Simulation summary

formula; symmetry; case; method; calculated band gap [eV]; experiment
GeSiO₄; P222₁; -; PBEsol; 4.5; -
ScCuSnS3; Cmc21; -; PBEsol; 1.0; -
SnPtS₂TeSe; C2/m; uniaxial [010] strain of +2.4%, laterally clamped; r²SCAN+D3(BJ)-ATM+SOC; 0.6; -
CdInAlTe₄; I4̄; -; HSE06; 2.0; -
Ba₃Lu₄O₉; R3; -; r²SCAN+D3(BJ)-ATM; 3.9; band gap 5.64 eV (powder, diffuse reflectance)
Zn₃Cd₃SeTe₅; P3m1; -; r²SCAN+D4+SOC; 0.5; -
Be2Cd2HgSe5; R3m; -; HSE06; 1.2; -
Pb2Cd2SSe3; R3m; on the lattice of Sn2Cd2SSe3; HSE06; 0.9; -
Sb2S3; P21/m; -; HISS; 1.7; Sb2S3 (Pnma): band gap 1.7 eV (0 K)
1T-TiSe2; P-3m1; +1.2% uniaxial strain along [1-100]; HSE06+D3(BJ); 0.0; unstrained TiSe2 (1T, normal state (1x1x1), P-3m1): band gap 0.08 eV (300 K, ARPES)
W5Ti3; P-4m2; -; HISS; 0.0; -
VRhSb; F4̄3m; -; r²SCAN; 0.0; -
NbRh2Zn; I4/mmm; -; HSE06; 0.0; -
Ba2Sb2O7; Imma; -; AM05; 1.2; -
MgSnO₂; I4mm; -0.5% isotropic strain within the (100) plane; B3LYP; 3.4; -
YFe₂SiGe; I4mm; -; LDA; 0.0; -